r2SCAN0 run on orthorhombic CrSn8Ge7F48 (Fmmm) finished: formation energy per atom = -2.60 eV atom⁻¹
r2SCAN+rVV10 run on monoclinic NiGeSb (P2_1/c) finished: mean atomic volume = 17.8 Å³ per atom
PBEsol run on anti-CdI2-type Ti2O (P-3m1), (01-12) surface finished: workfunction = 3.61 eV
r2SCAN+rVV10 run on monoclinic Ba3CuAg (C2/m) finished: formation energy per atom = -0.07 eV atom⁻¹
HSE06 run on FeGa2F9 (P-3c1) finished: computed lowest direct bandgap = 5.47 eV, computed E_gap with SO coupling = 5.41 eV
rev-vdW-DF2 run on orthorhombic TbTe3 (Cmcm) finished: formation energy per atom = -0.96 eV atom⁻¹; vs experiment: formation enthalpy = -386.7 kJ/mol (powder, 298 K, EMF of concentration cells)
r2SCAN+rVV10 run on rhombohedral Sr3(AsO4)2 (R-3m) finished: computed bandgap energy = 5.06 eV
r2SCAN+rVV10 run on monoclinic Cd2Sn2As3P (C2), (20-1) surface finished: surface energy per unit area = 0.73 J m-2
HSE06 run on orthorhombic Sr2PbO4 (Pbam) finished: computed lowest direct bandgap = 2.95 eV, density ρ = 6.81 g/cm^3, E_hull (compound itself excluded from the hull) = -36 meV/atom; vs experiment: optical gap = 1.75 eV (roughly, at room temperature, by diffuse reflectance, on a powder)
r2SCAN run on cubic Ti4CN3 (Pm-3m), isolated W solute atom finished: enthalpy of solution of W = 1.01 eV, ΔH_sol(W) at saturation = 1.36 eV, relaxation volume of the W solute = 0.8 Å3
r2SCAN run on monoclinic BiCu8In7Se8S8 (C2), (22-1) surface finished: surface energy per unit area = 0.39 J m-2
r2SCAN run on NiCuAl (P3m1), (11-20) surface, no spin finished: surface energy per unit area = 1.80 J m-2